{"compound": "NaBC", "space_group": "P-6m2", "method": "HSE06", "calculated largest gap near E_F [eV]": 0.931, "calculated occupied-unoccupied gap [eV]": 0.931}
{"compound": "monoclinic WO3", "space_group": "P21/c", "system": "Re substituting for W (site 1 of 2), 1 in 8", "method": "HSE06", "remark": "doubtful", "calculated largest gap near E_F [eV]": 1.601, "observed": "undoped WO3 (P21/c): band gap 2.8 eV (approximate)"}
{"compound": "high-pressure hexagonal Li2CO3", "method": "mBEEF", "calculated largest gap near E_F [eV]": 4.579, "calculated occupied-unoccupied gap [eV]": 4.579, "observed": "Li2CO3 (C2/c): optical gap 7.5 eV (roughly, between 7.1 and 7.6 eV by the onset's assumed shape, at 295 K, by reflection electron energy loss spectroscopy)"}
{"compound": "monoclinic Al7GeC4O4", "space_group": "Cm", "system": "close pair", "method": "HSE06", "calculated largest gap near E_F [eV]": 0.741, "calculated occupied-unoccupied gap [eV]": 0.108}
{"compound": "MgSiO3 ilmenite", "system": "iron substituting for silicon (Fe_Si), 1 in 14", "method": "DD-RSH-CAM", "remark": "doubtful", "calculated largest gap near E_F [eV]": 5.490, "observed": "undoped MgSiO3 (enstatite, Pbca): band gap 8.8 eV (300 K, normal-incidence specular reflectance)"}
{"compound": "tetragonal LiAgAl2Se4", "space_group": "I-4", "system": "cadmium substituting for silver (Cd_Ag), 1 in 4", "method": "HSE06", "calculated largest gap near E_F [eV]": 2.675, "calculated occupied-unoccupied gap [eV]": 0.000}
{"compound": "Mg2SeI2", "system": "antimony substituting for selenium (Sb_Se) in a sheet, 1 in 7", "method": "HSE06", "calculated largest gap near E_F [eV]": 1.512, "calculated occupied-unoccupied gap [eV]": 1.387, "total magnetization of the cell [μ_B]": 1, "maximum site-projected spin moment [μ_B]": 0.455}
{"compound": "triclinic SnGe2Si7", "space_group": "P1", "method": "PBEsol", "remark": "doubtful", "calculated largest gap near E_F [eV]": 0.247, "calculated occupied-unoccupied gap [eV]": 0.247}
{"compound": "Sr2GdNbO6", "space_group": "P21/c", "method": "HISS", "calculated largest gap near E_F [eV]": 5.512, "calculated occupied-unoccupied gap [eV]": 5.512, "maximum site-projected spin moment [μ_B]": 6.915}
{"compound": "Ca3Cu2Zn2P4", "space_group": "P-3m1", "system": "Sb substituting for P (3-fold site), 1 in 12", "method": "HSE06", "calculated largest gap near E_F [eV]": 0.611, "calculated occupied-unoccupied gap [eV]": 0.611}
{"compound": "monoclinic GeSi5", "space_group": "C2", "method": "r2SCAN0", "calculated largest gap near E_F [eV]": 1.873, "calculated occupied-unoccupied gap [eV]": 1.873}
{"compound": "tetragonal BeCd4Te5", "space_group": "I-4", "method": "HSE06", "calculated largest gap near E_F [eV]": 1.976, "calculated occupied-unoccupied gap [eV]": 1.976}